First-principles data

AlBN2 [R3m, #160], +3% biaxial strain in the (0001) plane, other dimensions held; DFT-LDA; theoretical E_g 2.97 eV
Ta2RuN3 [P-62m, #189]; DFT (PBEsol); incompressibility 335 GPa
zinc-blende germanium carbide; GFN1-xTB (tight binding); G_VRH 108.5 GPa; E_VRH 265.1 GPa; alloy formation energy referenced to the Fd-3m phases of germanium and carbon 1050 meV/atom; ν_H 0.222; isotropic aggregate V_P 7.323 km s⁻¹; polycrystalline transverse sound velocity 4.379 km s⁻¹
CsK2Sb [Fm-3m], at 4.5 GPa; DFT (PBEsol); lowest zone-center optical phonon frequency (negative if imaginary) 74.85 cm^-1; average κ_L at 300 K 1.312 W m⁻¹ K⁻¹; average lattice thermal conductivity of the isotopically pure crystal at 300 K 1.319 W m⁻¹ K⁻¹
ScInN2 [P-4m2], +1% biaxial strain in the (001) plane, other dimensions held; DFT (PBEsol); theoretical smallest direct gap 1.858 eV
LiPt2 [Fd-3m, #227]; PET-OMAD-S (machine-learned potential) (remark: without LO-TO splitting); top zone-centre optical mode 283 cm^-1
alpha-tin; DFT (PBEsol); incompressibility 42 GPa [lab value: bulk modulus 42.5 GPa (semiconducting form)]
VZr2N3 [I4/mmm, #139]; MACE-MPA-0 (machine-learned potential) (remark: not the ground state); formation energy from the elements -1.45 eV/atom
LaIn3 [Pm-3m, #221]; vdW-DF-C09; DOS within ~0.2 eV of E_F 0.481 states/eV per atom
AgCuSn2 [P-3m1, #164]; DFT (PBEsol); elastic tensor component C13 55.73 GPa; elastic tensor component C33 136.0 GPa; elastic tensor component C44 40.35 GPa; direction-averaged ω_p 7.493 eV; ab-plane unscreened plasma frequency 8.059 eV; ω_p ∥ c 6.207 eV
NaGaTe2 [I-42d]; DFT (PBEsol); directionally averaged hole effective mass (harmonic mean) 0.357 mₑ; elastic tensor component C11 46.28 GPa; elastic tensor component C12 20.93 GPa; elastic tensor component C13 19.78 GPa; elastic tensor component C33 17.79 GPa
anatase titanium dioxide, at 5 GPa; DFT (PBEsol); volumetric change -2.667 %
Sc2GaN3 [P-3m1, #164]; r2SCAN meta-GGA; electron band mass 0.41 mₑ
4H-zinc sulfide [P63mc, #186], started as P63mc; MS2; theoretical E_g 2.53 eV [lab value: band gap 3.85 eV (4H)]
Na [C2/m]; DFT (PBEsol) (remark: doubtful); mean nearest-neighbour distance 3.647 Å; unit cell dimension a 6.280 Å; lattice constant b 3.710 Å; c 9.339 Å; shortest Na nearest-neighbor distance 3.647 Å
YPtP [F-43m]; DFT (PBEsol); cell volume per atom 20.1 Å^3/atom
face-centered cubic gold; DFT (PBEsol); DOS within ~0.4 eV of E_F 0.303 states/eV per atom; G_VRH 25.04 GPa; E_VRH 71.72 GPa; elastic tensor component C11 195.4 GPa; elastic tensor component C12 167.1 GPa; elastic tensor component C44 36.69 GPa [lab value: shear modulus 28.5 GPa (polycrystal, hard-drawn), Young's modulus 74.5 GPa (electrodeposit), C11 187 GPa (fcc, single crystal), C12 157 GPa (fcc), C44 42 GPa (fcc)]
AlB2-type TaB2 [P6/mmm], -2.4% uniaxial strain along [11-20]; DFT (PBEsol); electron-phonon resistivity at 300 K 9.3 μΩ·cm [lab value: unstrained TaB2 (P6/mmm): resistivity 14 μΩ cm (298 K, probably sintered sample)]
3C-silicon carbide, +2% uniaxial strain along [110]; DFT-LDA; directionally averaged hole effective mass (harmonic mean) 0.514 mₑ; elastic strain energy 5.875 meV/atom; uniaxial normal stress (compression negative) 9.211 GPa [lab value: unstrained SiC (3C, F-43m): hole mass 0.45 m_e]
zinc-blende ZnSe [F-43m], +3% biaxial strain in the (110) plane, other dimensions held; WC; elastic strain energy 16.72 meV/atom; direction-averaged in-plane stress σ_ip (positive for tension) 4.083 GPa
gallium-I, -0.5% uniaxial strain along [100]; r2SCAN meta-GGA; cell volume per atom 19.1 Å^3/atom [lab value: unstrained Ga (Cmce): volume 19.59 Å³/atom (diffraction)]
Mg3LuSc2 [P-3m1, #164]; PET-OMAD-S (machine-learned potential); cell volume per atom 23.4 Å^3/atom
antifluorite Na2Se [Fm-3m], -3% uniaxial strain along [001]; HSE06+D3(BJ); theoretical smallest direct gap 3.028 eV
ordered Zn0.5Cd0.5Se0.5Te0.5 [Pmm2, #25]; DFT (PBEsol); theoretical smallest direct gap 0.499 eV